PaPtGa (P-62m, #189) by DFT (r2SCAN) => volume 19.8 Å³ per atom
lithium gadolinium tungstate (LiGdW2O8) (P-1, #2) by r²SCAN+U => volume 12.9 Å³ per atom
LiMn4AsTe3 (P222_1, #17) by r²SCAN+rVV10 => volume 25.7 Å³ per atom
CdCo3S4 (P-43m, #215) by DFT (r2SCAN) => volume 19.8 Å³ per atom
LaSc2O4 (Cmcm, #63) by DFT (PBE) => volume 12.9 Å³ per atom
Tl2AgSbSe3 (P2_13, #198) by r²SCAN+rVV10 => volume 29.9 Å³ per atom
NiTeO4 (P2/c, #13) by DFT (r2SCAN) => volume 10.8 Å³ per atom
Zr4IrTe3 (P-6m2, #187) by DFT (r2SCAN) => volume 23.6 Å³ per atom
K2Al2As2O7 (P-3m1, #164) by DFT (r2SCAN) => volume 16.1 Å³ per atom
Fe(OH)2F (Cc, #9) by DFT (r2SCAN) => volume 8.7 Å³ per atom
ZrCd (P4/mmm, #123) by DFT (r2SCAN) => volume 21.6 Å³ per atom
PaTaN3 (Pnma) by DFT (r2SCAN) => volume 12.5 Å³ per atom
KCu2TaSe4 (Ama2) by hybrid DFT (HSE06) => volume 27.2 Å³ per atom [measured: volume = 25.52 Å³/atom (diffraction)]
hexagonal Ge2Sb2Te5 (P-3m1) by r²SCAN+rVV10 => volume 30.0 Å³ per atom
delafossite AgAlO2 (R-3m) by r²SCAN+rVV10 => volume 10.9 Å³ per atom [measured: AgAlO2 (P63/mmc): volume = 11.09 Å³/atom (diffraction)]
EuZn2P2 (P-3m1, #164) by r²SCAN+rVV10 => volume 19.4 Å³ per atom